Within HSEsol, α-CoI2 (P-3m1) is found to have a spin moment of Co of 2.60 μB. Within r²SCAN+rVV10, NbN (Fm-3m) is found to have a cohesive energy of 6.97 eV per atom. As measured, it has a cohesive energy of 7.49 eV per atom (NaCl type). Within DFT-r2SCAN, hexagonal Fe₂BP₃O₁₂ (P6₃/m) is found to have an energy of formation of -2.23 eV per atom. monoclinic Ca₂InNbO₆ (P2₁/c) was studied in r²SCANh, where its electronic permittivity equals 4.17. tungsten (W) was studied in SCAN, where its elastic constant C33 equals 570 GPa, its elastic constant C44 equals 144 GPa and its elastic constant C66 equals 144 GPa. Experiment gives it a C44 of 151.5 GPa (single crystal). monoclinic copper diphosphide (CuP₂) (P2₁/c) (structure from r2SCAN relaxation) was studied in LC-ωPBE, where its computed band gap equals 6.05 eV. Experiment gives it a band gap of 1.55 eV (optical absorption edge at room temperature). tetragonal zirconium germanate (ZrGeO₄) (I4₁/a) (structure from r2SCAN relaxation) was studied in AFQMC, under hydrostatic pressure (remark: in a supercell of 12 atoms, carried to the infinite crystal by the RPA), where its bulk modulus equals 240 GPa. When it is measured, the bulk modulus is 238 GPa (high-pressure angle-dispersive powder X-ray diffraction). cubic ZrIr (Pm3̄m) was studied in DFT-r2SCAN, where its energy of formation equals -0.85 eV per atom.